First-principles data

hybrid DFT (HSE06) run on HfTi2ZrO8 in Cmmm, lattice fixed to that of ZrTi2GeO8 finished: computed direct band gap = 4.157 eV
mBJ run on GaInN2 in P-4m2, (100) biaxial strain, ε = +2% finished: computed direct band gap = 1.149 eV [measured: In0.5Ga0.5N (alloy, wurtzite, P63mc): band gap = 1.75 eV (film, 295 K, optical absorption)]